* hexagonal tantalum monophosphide (TaP) in P-6m2: GGA-PBEsol (remark: without LO-TO splitting) highest zone-center phonon 367 cm⁻¹; vs observed: TaP (non-centrosymmetric body-centred tetragonal (NbAs type), I41md): highest zone-centre phonon 410.9 cm⁻¹ (single crystal, 300 K, polarized micro-Raman)
* cubic calcium hexafluoroplumbate(IV) (CaPbF₆) in Fm-3m: GW (G₀W₀@PBE) computed smallest direct gap 7.009 eV
* tetragonal perovskite lead titanium oxide, -3% biaxial strain in the (001) plane, other dimensions held: HSE06 hybrid DFT computed band gap 2.76 eV
* wurtzite zinc(II) sulfide in P6₃mc, started as wurtzite: MS2 volume 19.6 Å³ per atom; vs observed: volume 19.81 Å³/atom (diffraction)